compound	symmetry	case	method	remark	result	measured
Ag2CuAl	P4/mmm, No. 123	-	PBE	-	density of states within about 0.4 eV of the Fermi level 0.281 states/eV per atom	-
MoNi3	Pmmn	-	LDA (VWN)	-	density of states within about 0.4 eV of the Fermi level 0.788 states/eV per atom	-
Zr2TaTiSi4	Pm	1 + 1 superlattice	PBEsol	-	density of states within about 0.4 eV of the Fermi level 0.402 states/eV per atom	-
NiFe2Co	P-6m2, No. 187	-	RPBE	-	density of states within about 0.4 eV of the Fermi level 1.180 states/eV per atom; spin polarisation near the Fermi level -61.70 %; largest spin moment on one atom 2.554 μB	-
CoPd	R-3m, No. 166	1 + 1 superlattice	r²SCAN	-	density of states within about 0.4 eV of the Fermi level 1.036 states/eV per atom; spin polarisation near the Fermi level -72.99 %; largest spin moment on one atom 2.102 μB	CoPd (alloy, Fm-3m): ordered moment 2 μB (for Co, neutron diffuse scattering)
Eu2STe	P4/mmm, No. 123	-	LDA (VWN)	-	density of states within about 0.4 eV of the Fermi level 0.889 states/eV per atom; spin polarisation near the Fermi level 79.94 %; largest spin moment on one atom 6.772 μB	-
CuPt-type Ga2AsSb	-	-	PBEsol	-	density of states within about 0.4 eV of the Fermi level 0.053 states/eV per atom	-
Cu2PdSn	Pmn2_1, No. 31	-	LDA	-	density of states within about 0.4 eV of the Fermi level 0.346 states/eV per atom	-
CoZnOTe	P3m1, No. 156	-	LDA+U	-	density of states within about 0.4 eV of the Fermi level 0.415 states/eV per atom; spin polarisation near the Fermi level -61.14 %; largest spin moment on one atom 2.394 μB	-
PdPtTe2Se2	P3m1, No. 156	2 + 2 superlattice	PBE	-	density of states within about 0.4 eV of the Fermi level 0.378 states/eV per atom	-
TiCoPtCu	Pmmm, No. 47	-	PBE	-	density of states within about 0.4 eV of the Fermi level 0.346 states/eV per atom	-
TaNbP2	Imm2, No. 44	-	r²SCAN	-	density of states within about 0.4 eV of the Fermi level 0.209 states/eV per atom	-
HfTiTa2N4	P2/m	-	PBEsol	-	density of states within about 0.4 eV of the Fermi level 0.392 states/eV per atom	-
tetragonal BaNi2As2	-	-	WC	-	density of states within about 0.4 eV of the Fermi level 0.765 states/eV per atom	-
Ca3Pb	Pm-3m	-	PBEsol	doubtful	density of states within about 0.4 eV of the Fermi level 0.369 states/eV per atom	-
Al	Fm-3m	-	PW91	-	density of states within about 0.4 eV of the Fermi level 0.397 states/eV per atom; Drude plasma energy (mean over directions) 12.51 eV; resistivity times mean free path, ρλ (mean over directions) 4.987 10⁻¹⁶ Ω m²	plasma energy 15 eV, product of resistivity and mean free path 7.6 10⁻¹⁶ Ω m² (single crystal, by Fuchs' model, residual resistivity against thickness)